Simulation summary

TiZrGe (space group P4/nmm, tetragonal) / hybrid DFT (HSE06) / mean atomic volume: 18.0 Å3/atom
LaAu4Sb (space group F-43m) / DFT-PBEsol / direction-averaged ρλ: 49.54 10⁻¹⁶ Ω m² / Hill-averaged Poisson ratio: 0.440 / speed of sound (longitudinal, polycrystalline): 3.144 km s⁻¹ / polycrystalline shear wave velocity: 1.028 km s⁻¹ / elastic Debye temperature θD: 126.2 K
InKTe₂ (space group I4̄m2, tetragonal) / TPSS / mean atomic volume: 37.5 Å3/atom; vs experiment: InKTe2 (I4/mcm): volume = 33.78 Å³/atom (296 K, diffraction)
Ni₃CoF₄Br₄ (space group Cm, monoclinic) / HISS (remark: not the ground state) / maximum site-projected spin moment: 2.689 Bohr magnetons
SnSiGe₃O₉ (space group C2, monoclinic) / HISS (remark: doubtful: the cell is unstable against strain in DFT) / compression modulus: 118 GPa
InTe (space group Cm) / GW (G₀W₀@r²SCAN) / calculated energy band gap: 1.14 eV; vs experiment: InTe (I4/mcm): band gap = 0.22 eV (polycrystal, optical absorption)
Pt₈Ta (space group I4/mmm, tetragonal) / vdW-DF2 / calculated energy band gap: 0.00 eV
Al₃AgAs₂Te₂ (space group P4̄m2, tetragonal), +1.6% biaxial strain parallel to (100) / DFT (r2SCAN) (remark: doubtful) / mean electronic dielectric constant ε∞: 8.060 / long-wavelength index of refraction (isotropic average): 2.839
CoZrGe (space group P4/nmm, tetragonal) / hybrid DFT (HSE06) / C33: 316.1 GPa / C44: 92.73 GPa / Hill-averaged Poisson ratio: 0.260 / speed of sound (longitudinal, polycrystalline): 6.094 km s⁻¹ / polycrystalline shear wave velocity: 3.471 km s⁻¹ / elastic Debye temperature θD: 461.3 K
PbMgK₂Te₄ (space group I4̄2m, tetragonal) / vdW-DF2 (remark: without LO-TO splitting) / highest Γ-point phonon frequency: 213 cm^-1
Zn₂Cd₃S₄Se (space group R3m, rhombohedral) / MACE-MPA-0 (machine-learned potential) / C44: 12.70 GPa / Hill-averaged Poisson ratio: 0.352 / speed of sound (longitudinal, polycrystalline): 4.021 km s⁻¹ / polycrystalline shear wave velocity: 1.922 km s⁻¹ / elastic Debye temperature θD: 221.7 K
Nb₂Ca₃O₈ (space group C2/m, monoclinic) / hybrid DFT (HSE06) / mass per unit volume: 3.769 g/cm3 / mean nearest-neighbour (NN) spacing: 1.936 Å / cell parameter a: 10.55 Å / b: 5.907 Å / c lattice constant: 6.672 Å / conventional unit cell angle β: 113.2 deg; vs experiment: Nb2Ca3O8 (phase not stated): density = 4.23 g/cm³